Calculated properties

Experiment gives Mg0.4Cd0.6Te (alloy, F-43m) a band gap of 2.35 eV (film, 5 K). HSE06 gives ordered Mg0.4Cd0.6Te (I-4m2) a calculated smallest valence-to-conduction band gap at the same k-point of 2.139 eV.
PBE0-1/3 gives CdSnTe2 (P3m1) a calculated smallest valence-to-conduction band gap at the same k-point of 1.354 eV.
evGW@r2SCAN predicts that BaGeAs2O8 (C2/m) has a calculated smallest valence-to-conduction band gap at the same k-point of 6.862 eV.
HSE06 predicts that BaAs2B2O7 (R32) has a calculated smallest valence-to-conduction band gap at the same k-point of 5.550 eV.
r2SCAN+D4+SOC gives ordered CdS0.4Se0.6 (R3m) ((0001) in-plane biaxial strain of +1%) a calculated smallest valence-to-conduction band gap at the same k-point of 0.954 eV.
PBEsol predicts that Sc5Ga3N8 (R-3m) has a calculated smallest valence-to-conduction band gap at the same k-point of 1.564 eV.
rMS-RPBEl gives CaLi4P2 (R-3m) a calculated smallest valence-to-conduction band gap at the same k-point of 2.378 eV.
HSE06 gives CdHgS2 (C2) a calculated smallest valence-to-conduction band gap at the same k-point of 1.717 eV.